Crystal	Symmetry	System	measured	Functional	Remark	Result
rhombohedral trinickel disulphide	-	(101̄1) face, 8.1-Å-thick slab	-	PBE	-	vacuum work function 4.63 eV
YbTe	Fm-3m	(001) surface, 9.3 Å film	-	HSE03	4f levels left out	theoretical direct band gap 2.176 eV
Bi4S4ICl3	Pm	-	-	HSE06@PBE	-	theoretical energy gap 2.39 eV
In5As3Sb2	R3m	-	-	MACE-MPA-0+D3(BJ) (machine-learned potential)	without LO-TO splitting	highest optical phonon frequency at Γ 213 1/cm
L12 Au3Ag	Pm-3m	-	-	r²SCAN	-	atomic volume 17.4 Å³ per atom
TiCo2Al	P4/mmm	(110) surface, 6.2 Å film	-	LDA	-	vacuum work function 4.84 eV
MgZnO2	P-4m2	Cu substituting for Mg, under +2% of biaxial strain in the (001) plane, 1 in 8	-	SevenNet-0+D3(BJ) (machine-learned potential)	-	substitution energy E_sub 5.01 eV
Mn₃Sn	P6₃/mmc, hexagonal	(0001) face, 6.5-Å-thick slab	-	LDA	-	near-Fermi-level density of states (DOS, window half-width ≈ 0.2 eV) 1.506 states/eV per atom; DOS spin polarization near E_F 1.43 %; maximum spin magnetic moment on a single atom 2.599 μB
PbZrSn₂O₈	Cmm2, orthorhombic	-	-	PBEsol	-	avg. distance from Zr to its 6 NNs 2.097 Å
α-PbO2-type GeO2	Pbcn	-	GeO2 (P42/mnm): volume = 9.23 Å³/atom (diffraction)	rigid-ion Morse (force field)	-	atomic volume 9.3 Å³ per atom
antiperovskite Ni3CdC	Pm-3m	Al substituting for Cd, 1 in 8	-	PBEsol	-	substitution energy E_sub -1.53 eV
Al₂AsBi	P3m1, trigonal	(112̄0) face, 10.7-Å-thick slab	-	LAK	-	valence band maximum below the vacuum level 4.64 eV
rhombohedral germanium(II) selenide	R3m, rhombohedral	-	GeSe (Pnma): volume = 22.91 Å³/atom (diffraction)	r²SCAN	doubtful: it relaxed to a cell whose proportions differ from the given one's by over 8%	atomic volume 23.7 Å³ per atom
manganese aluminium boride MAB phase	Cmmm, orthorhombic	-	-	r²SCAN	-	magnetization M 0.19 μB/atom
PtTe2	P-3m1	neutral Pt vacancy, 27-atom cell, Pt-rich	-	PBE	doubtful: it includes the strain energy of another functional's geometry	E_form 1.47 eV
GeSi₂O₆	C2, monoclinic	N_O center (site 2 of 3), 16.7% N doping	-	PBE	-	total spin moment per cell 1 μB; maximum spin magnetic moment on a single atom 0.543 μB
ordered Sn₀.₅Ge₁.₅SiN₄	Pm, monoclinic	-	-	PBE	-	theoretical widest band gap in the vicinity of the Fermi level 1.907 eV; theoretical energy gap between occupied and unoccupied states 1.907 eV
CSi₃	P3m1, trigonal	-	-	PBEsol	-	near-Fermi-level density of states (DOS, window half-width ≈ 0.4 eV) 0.240 states/eV per atom
TiTaSi₄	F222, orthorhombic	V_Ti⁰ center, 36-atom simulation cell	-	PBEsol	-	near-Fermi-level density of states (DOS, window half-width ≈ 0.4 eV) 0.302 states/eV per atom
β-zirconium chloronitride	-	V_Zr⁰ center, 24-atom simulation cell	undoped ZrNCl (R-3m): band gap = 3.0 eV	LDA	-	theoretical widest band gap in the vicinity of the Fermi level 1.772 eV; theoretical energy gap between occupied and unoccupied states 0.118 eV
boron subphosphide	R3̄m, rhombohedral	V_P⁰ center, 28-site supercell, μ_P at the P-rich limit	-	LDA	doubtful: it includes the strain energy of another functional's geometry	E_form 6.80 eV
Mg₂TiGeO₆	R3, rhombohedral	Si_Ge center, sublattice concentration 1/4	-	r²SCAN	-	substitution energy E_sub -2.96 eV
ordered Hf₀.₂₅Zr₀.₇₅S₂	P3̄m1, trigonal	two-dimensional crystal, 1 ML	-	optB88-vdW	-	valence band maximum below the vacuum level 6.44 eV
Ba₃ZrTiSnO₉	Amm2, orthorhombic	-	-	PBE+U	-	atomic volume 14.4 Å³ per atom
ordered Sn₀.₅Si₀.₅O₂	P2₁, monoclinic	-	-	PBE	-	lattice constant a 7.593 Å; b lattice parameter 7.587 Å; unit-cell parameter c 7.598 Å; angle β between the conventional lattice vectors a and c 90.05 deg
ordered Mg₀.₂₅Cd₀.₂₅Zn₀.₅Se	Pm, monoclinic	-	-	PBEsol	doubtful: it includes the strain energy of another functional's geometry	energy relative to the composition-weighted average of CdZnSe₂ and MgZnSe₂ in their P3m1 forms -0.355 meV/atom
trinickel tetrasulfide	I4₁/amd, tetragonal	S_Ni⁰ center (4-fold site), 28-atom simulation cell	-	PBEsol	-	near-Fermi-level density of states (DOS, window half-width ≈ 0.4 eV) 0.533 states/eV per atom
Ga₂AlP₂As	P3m1, trigonal	(112̄0) face, 5.9-Å-thick slab	-	PBEsol	-	average nearest-neighbor distance 2.357 Å; extent of the slab's atomic coordinates along the surface normal 4.535 Å; separation of the closest pair of atoms 2.317 Å
CrCoCu	Imm2, orthorhombic	-	-	PBE	-	near-Fermi-level density of states (DOS, window half-width ≈ 0.2 eV) 0.994 states/eV per atom; average Fermi velocity 2.393 10⁵ m/s
TaCr₂	Fd3̄m, cubic	-	-	PBEsol	doubtful	near-Fermi-level density of states (DOS, window half-width ≈ 0.4 eV) 0.953 states/eV per atom
HfSiC₂	P3m1, trigonal	-	-	MACE-MPA-0+D3(BJ) (machine-learned potential)	without LO-TO splitting	highest optical phonon frequency at Γ 740 1/cm
ordered Mg₀.₂₅Zn₀.₇₅O	P3m1, trigonal	La_Mg center, sublattice concentration 1/4	-	MACE-MPA-0 (machine-learned potential)	-	substitution energy E_sub 0.35 eV